| Compound | Symmetry | Theory | Average volume per atom [Å³ per atom] | lab value |
|---|---|---|---|---|
| cubic ordered NiGe₀.₂₅Si₁.₇₅ | P-43m | PBEsol | 13 | - |
| KNaIn2S4 | R-3m | r2SCAN | 22 | - |
| hexagonal LaMgGa | P-62m | r2SCAN | 26 | volume 25.56 Å³/atom (diffraction) |
| orthorhombic NaBaB₃O₆ | C222₁ | PBEsol | 13 | - |